Task: estimate the DFT-PBE result for orthorhombic Pb2NbTiO6 (Pmm2).
Answer: DOS within ~0.2 eV of E_F 0.261 states/eV per atom

Task: estimate the DFT-PBE result for orthorhombic ordered Mg0.2Cd0.8Te (Imm2) (+3.6% biaxial strain parallel to (010), zero out-of-plane strain).
Answer: average of the two in-plane principal stresses (tension taken as positive) 2.480 GPa

Q: What does DFT-PBEsol give for cubic SZO (Pm-3m) ((111) biaxial strain, ε = +3%)?
A: The hole eff. mass (directional harmonic avg.) is 1.305 m0, the strain energy is 20.66 meV/atom and the average of the two in-plane principal stresses (tension taken as positive) is 8.015 GPa.

Task: estimate the DFT-PBEsol result for Ga7AlP3As5 (Pm).
Answer: shortest Al–X distance (X in the first shell) 2.365 Å and longest Al bond length in the first coordination shell 2.441 Å

Q: What does DFT-PBE give for trigonal Hf3V3Al6C10 (P-3m1) (-2.25% biaxial strain parallel to (0001), zero out-of-plane strain)?
A: The DOS within ~0.4 eV of E_F is 0.220 states/eV per atom.

Task: estimate the PET-OMat-S (machine-learned potential) result for monoclinic HfTiV2O8 (Pm) (remark: without LO-TO splitting).
Answer: highest-frequency Γ mode without LO–TO splitting 983 1/cm

Task: estimate the DFT-PBEsol result for trigonal LiGaS2 (lithium gallium sulfide) (P3m1).
Answer: shear modulus (VRH average) 17.08 GPa, Hill-averaged Young's modulus 45.27 GPa, elastic stiffness constant C11 83.14 GPa, elastic stiffness constant C12 40.40 GPa, elastic stiffness constant C13 22.84 GPa and elastic stiffness constant C33 60.71 GPa

Q: What does PET-OMAD-S (machine-learned potential) give for orthorhombic CuAuBrI (Pmm2) (P = 4.5 GPa)?
A: The volume per atom is 25.1 Å^3/atom.

Q: What does r²SCAN+D3(BJ) give for LiICl2 (R-3m) (at 1.5 GPa)?
A: The calculated minimum direct band gap is 2.108 eV.

Q: What does DFT-PBEsol give for rhombohedral CdZn3S3Se (R3m) (uniaxial strain ε = -1.5% along [0001])?
A: The static relative permittivity is 9.6.

Task: estimate the vdW-DF-cx result for tetragonal ZnSn3O4 (P4mm) (remark: doubtful: it includes the strain energy of another functional's geometry).
Answer: E_f -1.38 eV atom⁻¹

Task: estimate the DFT-PBE result for a sheet of InS (-1.6% uniaxial strain in its plane, at right angles to a shortest lattice vector).
Answer: electron affinity 4.60 eV

Q: What does MACE-MPA-0 (machine-learned potential) give for trigonal YScAl2O6 (P-3m1)?
A: The bulk modulus B_0 is 174 GPa.

Task: estimate the DFT (LDA) result for orthorhombic Ba2Rh2N3F3 (Fmm2) (remark: doubtful: it includes the strain energy of another functional's geometry).
Answer: E_f -1.38 eV atom⁻¹

Task: estimate the DFT (LDA) result for tetragonal ordered Hf0.5Zr0.5O2 (P-4m2).
Answer: calculated VBM–CBM gap 4.18 eV

Q: What does DFT-PBEsol give for CoAl4 (Ccce)?
A: The volume per atom is 16.2 Å^3/atom.

Q: What does DFT-PBE give for a free-standing 2D crystal of ordered GaSe0.5S0.5 (remark: doubtful)?
A: The hole eff. mass (directional harmonic avg.) is 2.877 m0.

Task: estimate the DFT-PBEsol result for orthorhombic SnSrHf2O6 (Amm2) (remark: doubtful: it includes the strain energy of another functional's geometry).
Answer: E_f -2.94 eV atom⁻¹

Q: What does AM05 give for half-Heusler MgCuSb ((001) biaxial strain, ε = -0.75%)?
A: The volume per atom is 19.8 Å^3/atom.
In the lab, unstrained MgCuSb (F-43m) shows a volume of 19.55 Å³/atom (diffraction).

Task: estimate the DFT-PBE result for rock-salt AgBr (Fm-3m) (at 3 GPa).
Answer: calculated VBM–CBM gap 0.65 eV
Measurements on AgBr (NaCl structure, Fm-3m) at ambient pressure find a band gap of 2.6 eV (298 K).

Q: What does GFN1-xTB (tight binding) give for tetragonal ordered InP0.5As0.5 (P-4m2) ((001) biaxial strain, ε = +3%)?
A: The strain energy is 8.878 meV/atom and the average of the two in-plane principal stresses (tension taken as positive) is 1.747 GPa.

Q: What does DFT-PBE give for a sheet of ZrSn3S8 (-1.5% uniaxial strain in its plane, at right angles to a shortest lattice vector)?
A: The hole eff. mass (directional harmonic avg.) is 0.386 m0, the strain energy is 1.878 meV/atom and the in-plane uniaxial stress (+ tensile, − compressive) is -0.907 N/m.

Q: What does DFT-PBE give for rhombohedral ordered In1.5Ga0.5O3 (R3) ((0001) biaxial strain, ε = -2.4%)?
A: The volume per atom is 12.1 Å^3/atom.

Task: estimate the DFT (LDA) result for a free-standing 2D crystal of HfSSe (remark: without LO-TO splitting).
Answer: highest-frequency Γ mode without LO–TO splitting 314 1/cm